DFT results

formula; symmetry; functional; remark; result; measured
FeCuF6; #148; hybrid DFT (HSE06); -; "computed minimum direct band gap 3.28 eV; ρ 3.84 g/cm3"; -
CuErS2; #156; hybrid DFT (HSE06); 4f levels left out; computed minimum direct band gap 3.09 eV; -
PbTl4Te3; #166; hybrid DFT (HSE06); -; computed minimum direct band gap 0.87 eV; PbTl4Te3 (tetragonal, I4/mcm): band gap 0.19 eV (single crystal, ellipsometry / UV-vis diffuse reflectance)
Li3AlF6; Fm-3m; PBE0; -; "computed minimum direct band gap 9.64 eV; ρ 2.63 g/cm3; formation energy with respect to competing phases 180 meV atom⁻¹"; -
CaSr2Br6; #14; hybrid DFT (HSE06); -; computed minimum direct band gap 5.73 eV; -
Tc3Nb3Na2Te6; #144; hybrid DFT (HSE06); -; computed minimum direct band gap 0.27 eV; -
MnSbF8; #5; r²SCAN+U; -; computed minimum direct band gap 3.02 eV; -
Bi2Ge2Te5; #164; DFT (LDA); -; computed minimum direct band gap 0.36 eV; -
Na2SO4 (anhydrous sodium sulfate); #63; hybrid DFT (HSE06); -; "computed minimum direct band gap 7.21 eV; ρ 2.67 g/cm3; formation energy with respect to competing phases 5 meV atom⁻¹"; density 2.696 g/cm³ (III (orthorhombic))
K2FeSO4F2; #2; r²SCAN+U; -; computed minimum direct band gap 3.04 eV; -
AlCsSeS; #15; hybrid DFT (HSE06); -; "computed minimum direct band gap 4.11 eV; ρ 3.65 g/cm3; formation energy with respect to competing phases 9 meV atom⁻¹"; -
Li4GeO4; Cmcm; hybrid DFT (HSE06); -; computed minimum direct band gap 6.19 eV; -
chalcopyrite copper aluminum selenide; #122; HSEsol; -; "computed minimum direct band gap 2.29 eV; ρ 4.85 g/cm3; formation energy with respect to competing phases -79 meV atom⁻¹"; band gap 2.67 eV (direct), density 4.7 g/cm³ (chalcopyrite)
Al2CdTe4; #121; hybrid DFT (HSE06); -; computed minimum direct band gap 2.14 eV; -
FeNa2ON; #24; DFT (r2SCAN); -; computed minimum direct band gap 1.93 eV; -
Hg3Te2At2; #199; hybrid DFT (HSE06); -; computed minimum direct band gap 2.12 eV; -
AuAgTe; #7; r²SCAN+rVV10; -; computed minimum direct band gap 0.62 eV; -
AgTlTe; #129; r²SCAN+rVV10; -; computed minimum direct band gap 1.25 eV; -
FeSbO4 (ferric antimonate); #30; hybrid DFT (HSE06); -; computed minimum direct band gap 3.66 eV; -
Zr3Lu4O12; #2; hybrid DFT (HSE06); -; computed minimum direct band gap 5.97 eV; -
Sc2BiKSe6; #8; HSE06+D3; -; "computed minimum direct band gap 2.17 eV; ρ 5.23 g/cm3; formation energy with respect to competing phases 56 meV atom⁻¹"; -
Ag5Li7Se6; #115; hybrid DFT (HSE06); -; computed minimum direct band gap 1.83 eV; -
Tl3AsO4 (thallous arsenate); #173; hybrid DFT (HSE06); -; computed minimum direct band gap 3.59 eV; -
CrFeRbSe2; #119; hybrid DFT (HSE06); -; computed minimum direct band gap 1.19 eV; -
Be3H4Cl2; #1; hybrid DFT (HSE06); -; "computed minimum direct band gap 6.79 eV; ρ 1.34 g/cm3; formation energy with respect to competing phases 26 meV atom⁻¹"; -
KPSe2S; #71; hybrid DFT (HSE06); -; computed minimum direct band gap 1.93 eV; -
Sn3S13; #11; r²SCAN+rVV10; -; computed minimum direct band gap 1.00 eV; -
KB2H7; #82; DFT-PBE; -; computed minimum direct band gap 6.38 eV; -
Ti2O3 (dititanium trioxide); #12; r²SCAN+U; -; computed minimum direct band gap 1.08 eV; -
ZnCsAs; #194; HSEsol; -; "computed minimum direct band gap 1.08 eV; ρ 5.07 g/cm3; formation energy with respect to competing phases -61 meV atom⁻¹"; -
TaK3S4; #217; hybrid DFT (HSE06); -; computed minimum direct band gap 3.48 eV; -
Ag2PaF7; C2/c; hybrid DFT (HSE06); -; computed minimum direct band gap 3.88 eV; -